DFT results

[r²SCAN, from the Fermi surface] 1T-RhTe2 (P-3m1): average plasma frequency (r2SCAN) = 5.53 eV
[r²SCAN, from the Fermi surface] SbTe2 (No. 164): average plasma frequency (r2SCAN) = 7.37 eV
[r²SCAN, from the Fermi surface] moncheite (platinum ditelluride): average plasma frequency (r2SCAN) = 4.43 eV [expt.: plasma energy = 3.43 eV (in the basal plane, at 10 K, from infrared reflectivity, on a single crystal)]
[r²SCAN, from the Fermi surface] KCu4As2 (No. 166): average plasma frequency (r2SCAN) = 3.95 eV